* F5Mn2Rb9Se4 (I4/mmm): a learned potential, which relaxed it where DFT didn't volume, as a learned potential alone relaxes it 29.35 Å³ per atom, formation energy, as a learned potential alone relaxes it -1.993 eV per atom, energy above rivals, as a learned potential alone relaxes it 81 meV per atom
* Rb2C2O4 (Pbam): r2SCAN+rVV10 net magnetic moment 0.00 μB/atom
* Ag3AlLiMg (I4/mmm): DFT-r2SCAN bulk modulus 77 GPa
* F4ORb2Tc (Cmcm), element: Tc: r2SCAN+U+V mean U by linear response in r2SCAN 4.10 eV, mean V to the ligands by linear response in r2SCAN 1.10 eV
* ClHO3Si2 (R3): r2SCAN+rVV10 density 1.99 g/cm³, energy above competing phases 34 meV/atom, cohesive energy 5.30 eV/atom
* Zr7Ta3N5 (P4mm): DFT-r2SCAN net magnetic moment 0.00 μB/atom
* zinc-blende magnesium selenide: r2SCAN+rVV10 calculated least direct gap 3.31 eV; vs measured: band gap = 4.0 eV (zincblende)
* Li2SiO3 (Cc): r2SCAN0 volume 9.6 Å³/atom; vs measured: Li2SiO3 (Cmc21): volume = 9.83 Å³/atom (298 K, diffraction)
* Cl4CuFe (P-42c): DFT-r2SCAN volume 24.7 Å³/atom
* BiCsSr (P4/nmm): DFT-r2SCAN volume 50.6 Å³/atom
* AlVO3 (R3c): DFT-PBE net magnetic moment 0.40 μB/atom
* Tm2CO (I41/amd): DFT-r2SCAN volume 14.3 Å³/atom
* CuS2Ti (R3m): r2SCAN+rVV10 formation energy -1.13 eV/atom
* Rb2PtCl5 (P4/mmm): HSEsol formation energy -1.42 eV/atom
* Al3PS3 (Cm): r2SCAN+rVV10 formation energy -1.07 eV/atom
* BP2Rb3 (C2/c): HSEsol net magnetic moment 0.00 μB/atom